With DFT (r2SCAN), we obtain for TlBaP in Pnma, #62 (temperature: 300) a lattice thermal conductivity in its best direction at 300 K by the Boltzmann equation in r2SCAN of 2.17 W/(m K), a mean lattice thermal conductivity with one isotope of each element at 300 K by the Boltzmann equation in r2SCAN of 1.74 W/(m K), a share of the heat-carrying phonons' scattering that is by four-phonon collisions at 300 K by the Boltzmann equation in r2SCAN of 6.8 %, a free path beyond which half of the heat is carried at 300 K by the Boltzmann equation in r2SCAN of 20.5 nm, a lattice thermal conductivity along a at 300 K by the Boltzmann equation in r2SCAN of 1.62 W/(m K) and a lattice thermal conductivity along b at 300 K by the Boltzmann equation in r2SCAN of 2.17 W/(m K).

Calculations on AcCsSiO4 in P2_12_12_1, #19 (temperature: 300) with DFT (r2SCAN) yield a lattice thermal conductivity in its best direction at 300 K by the Boltzmann equation in r2SCAN of 1.32 W/(m K), a mean lattice thermal conductivity with one isotope of each element at 300 K by the Boltzmann equation in r2SCAN of 1.24 W/(m K), a share of the heat-carrying phonons' scattering that is by four-phonon collisions at 300 K by the Boltzmann equation in r2SCAN of 11.0 %, a free path beyond which half of the heat is carried at 300 K by the Boltzmann equation in r2SCAN of 9.5 nm, a lattice thermal conductivity along a at 300 K by the Boltzmann equation in r2SCAN of 1.22 W/(m K) and a lattice thermal conductivity along b at 300 K by the Boltzmann equation in r2SCAN of 1.32 W/(m K).

Calculations on cubic diamond (carbon) with DFT (r2SCAN) yield a lattice thermal conductivity in its best direction at 300 K by the Boltzmann equation in r2SCAN of 2320.69 W/(m K) and a rise in the lattice thermal conductivity in r2SCAN at 300 K with one isotope of each element of 43.4 %.

Calculations on Cs5SnBi2P in P21/c with r²SCAN+rVV10 yield a lattice thermal conductivity in its best direction at 300 K by the Boltzmann equation in r2SCAN of 0.37 W/(m K).

With r²SCAN+rVV10, we obtain for Pb4SrSe5 in I4/m, #87 (temperature: 300) a lattice thermal conductivity in its best direction at 300 K by the Boltzmann equation in r2SCAN of 1.42 W/(m K), a mean lattice thermal conductivity with one isotope of each element at 300 K by the Boltzmann equation in r2SCAN of 1.27 W/(m K), a share of the heat-carrying phonons' scattering that is by four-phonon collisions at 300 K by the Boltzmann equation in r2SCAN of 11.7 %, a free path beyond which half of the heat is carried at 300 K by the Boltzmann equation in r2SCAN of 19.4 nm, a lattice thermal conductivity along a at 300 K by the Boltzmann equation in r2SCAN of 1.19 W/(m K) and a lattice thermal conductivity along b at 300 K by the Boltzmann equation in r2SCAN of 1.19 W/(m K).

With DFT (r2SCAN), we obtain for aluminium oxide in R-3, #148 (temperature: 300) a lattice thermal conductivity in its best direction at 300 K by the Boltzmann equation in r2SCAN of 12.28 W/(m K), a mean lattice thermal conductivity with one isotope of each element at 300 K by the Boltzmann equation in r2SCAN of 12.04 W/(m K), a share of the heat-carrying phonons' scattering that is by four-phonon collisions at 300 K by the Boltzmann equation in r2SCAN of 5.3 %, a free path beyond which half of the heat is carried at 300 K by the Boltzmann equation in r2SCAN of 44.1 nm, a lattice thermal conductivity along a at 300 K by the Boltzmann equation in r2SCAN of 12.28 W/(m K) and a lattice thermal conductivity along b at 300 K by the Boltzmann equation in r2SCAN of 12.28 W/(m K). In the lab, Al2O3 (corundum, R-3c) shows a thermal conductivity of 0.3 W/(cm K) (in the basal plane, 298 K).

Calculations on Co2CaO4 in P2_1/m, #11 (temperature: 300) with r²SCAN+rVV10 yield a lattice thermal conductivity in its best direction at 300 K by the Boltzmann equation in r2SCAN of 40.17 W/(m K), a mean lattice thermal conductivity with one isotope of each element at 300 K by the Boltzmann equation in r2SCAN of 31.07 W/(m K), a share of the heat-carrying phonons' scattering that is by four-phonon collisions at 300 K by the Boltzmann equation in r2SCAN of 2.8 %, a free path beyond which half of the heat is carried at 300 K by the Boltzmann equation in r2SCAN of 53.1 nm, a lattice thermal conductivity along a at 300 K by the Boltzmann equation in r2SCAN of 40.17 W/(m K) and a lattice thermal conductivity along b at 300 K by the Boltzmann equation in r2SCAN of 35.15 W/(m K).

Calculations on BiAl2P in I-42d, #122 with r²SCAN+rVV10 yield a lattice thermal conductivity in its best direction at 300 K by the Boltzmann equation in r2SCAN of 24.13 W/(m K).

Calculations on MgAl2SiN4 in I-42m with DFT (r2SCAN) yield a lattice thermal conductivity in its best direction at 300 K by the Boltzmann equation in r2SCAN of 125.68 W/(m K).

With DFT (r2SCAN), we obtain for ZnB3As3Se in R3m, #160 (temperature: 300) a lattice thermal conductivity in its best direction at 300 K by the Boltzmann equation in r2SCAN of 27.85 W/(m K), a mean lattice thermal conductivity with one isotope of each element at 300 K by the Boltzmann equation in r2SCAN of 23.08 W/(m K), a share of the heat-carrying phonons' scattering that is by four-phonon collisions at 300 K by the Boltzmann equation in r2SCAN of 4.7 %, a free path beyond which half of the heat is carried at 300 K by the Boltzmann equation in r2SCAN of 74.6 nm, a lattice thermal conductivity along a at 300 K by the Boltzmann equation in r2SCAN of 18.35 W/(m K) and a lattice thermal conductivity along b at 300 K by the Boltzmann equation in r2SCAN of 18.35 W/(m K).

With DFT (r2SCAN), we obtain for germanium oxide in I4_1/amd, #141 (temperature: 300, grain: 20) a lattice thermal conductivity in its best direction at 300 K by the Boltzmann equation in r2SCAN of 38.34 W/(m K), a mean lattice thermal conductivity with one isotope of each element at 300 K by the Boltzmann equation in r2SCAN of 37.74 W/(m K), a share of the heat-carrying phonons' scattering that is by four-phonon collisions at 300 K by the Boltzmann equation in r2SCAN of 3.7 %, a free path beyond which half of the heat is carried at 300 K by the Boltzmann equation in r2SCAN of 93.7 nm, a lattice thermal conductivity along a at 300 K by the Boltzmann equation in r2SCAN of 38.34 W/(m K) and a lattice thermal conductivity along b at 300 K by the Boltzmann equation in r2SCAN of 38.34 W/(m K). In experiments on GeO2 (P42/mnm), the thermal conductivity is 52.9 W/(m K) (film, 1100 nm, along c, 300 K, time-domain thermoreflectance).

With DFT (r2SCAN), we obtain for BePO2N in P2_1, #4 (temperature: 300) a lattice thermal conductivity in its best direction at 300 K by the Boltzmann equation in r2SCAN of 65.84 W/(m K), a mean lattice thermal conductivity with one isotope of each element at 300 K by the Boltzmann equation in r2SCAN of 58.86 W/(m K), a share of the heat-carrying phonons' scattering that is by four-phonon collisions at 300 K by the Boltzmann equation in r2SCAN of 7.0 %, a free path beyond which half of the heat is carried at 300 K by the Boltzmann equation in r2SCAN of 138.3 nm, a lattice thermal conductivity along a at 300 K by the Boltzmann equation in r2SCAN of 56.44 W/(m K) and a lattice thermal conductivity along b at 300 K by the Boltzmann equation in r2SCAN of 61.71 W/(m K).

Calculations on Bi2Mg2Ba in P-3m1, #164 (temperature: 300) with DFT (r2SCAN) yield a lattice thermal conductivity in its best direction at 300 K by the Boltzmann equation in r2SCAN of 6.92 W/(m K), a mean lattice thermal conductivity with one isotope of each element at 300 K by the Boltzmann equation in r2SCAN of 6.78 W/(m K), a share of the heat-carrying phonons' scattering that is by four-phonon collisions at 300 K by the Boltzmann equation in r2SCAN of 20.0 %, a free path beyond which half of the heat is carried at 300 K by the Boltzmann equation in r2SCAN of 43.0 nm, a lattice thermal conductivity along a at 300 K by the Boltzmann equation in r2SCAN of 6.92 W/(m K) and a lattice thermal conductivity along b at 300 K by the Boltzmann equation in r2SCAN of 6.92 W/(m K).

Calculations on Al4Si3O12 in C2/m, #12 (temperature: 300) with DFT (r2SCAN) yield a lattice thermal conductivity in its best direction at 300 K by the Boltzmann equation in r2SCAN of 48.63 W/(m K), a mean lattice thermal conductivity with one isotope of each element at 300 K by the Boltzmann equation in r2SCAN of 29.79 W/(m K), a share of the heat-carrying phonons' scattering that is by four-phonon collisions at 300 K by the Boltzmann equation in r2SCAN of 2.7 %, a free path beyond which half of the heat is carried at 300 K by the Boltzmann equation in r2SCAN of 43.3 nm, a lattice thermal conductivity along a at 300 K by the Boltzmann equation in r2SCAN of 21.46 W/(m K) and a lattice thermal conductivity along b at 300 K by the Boltzmann equation in r2SCAN of 48.63 W/(m K).

Calculations on SnInBiGeTe6 in P-3, #147 (temperature: 300) with r²SCAN+rVV10 yield a lattice thermal conductivity in its best direction at 300 K by the Boltzmann equation in r2SCAN of 1.83 W/(m K), a mean lattice thermal conductivity with one isotope of each element at 300 K by the Boltzmann equation in r2SCAN of 1.43 W/(m K), a share of the heat-carrying phonons' scattering that is by four-phonon collisions at 300 K by the Boltzmann equation in r2SCAN of 7.3 %, a free path beyond which half of the heat is carried at 300 K by the Boltzmann equation in r2SCAN of 43.0 nm, a lattice thermal conductivity along a at 300 K by the Boltzmann equation in r2SCAN of 1.83 W/(m K) and a lattice thermal conductivity along b at 300 K by the Boltzmann equation in r2SCAN of 1.83 W/(m K).

With DFT (r2SCAN), we obtain for HgZnTe2 in I-42d (temperature: 300) a lattice thermal conductivity in its best direction at 300 K by the Boltzmann equation in r2SCAN of 1.12 W/(m K), a mean lattice thermal conductivity with one isotope of each element at 300 K by the Boltzmann equation in r2SCAN of 1.10 W/(m K), a share of the heat-carrying phonons' scattering that is by four-phonon collisions at 300 K by the Boltzmann equation in r2SCAN of 30.0 %, a free path beyond which half of the heat is carried at 300 K by the Boltzmann equation in r2SCAN of 50.5 nm, a lattice thermal conductivity along a at 300 K by the Boltzmann equation in r2SCAN of 1.08 W/(m K) and a lattice thermal conductivity along b at 300 K by the Boltzmann equation in r2SCAN of 1.08 W/(m K).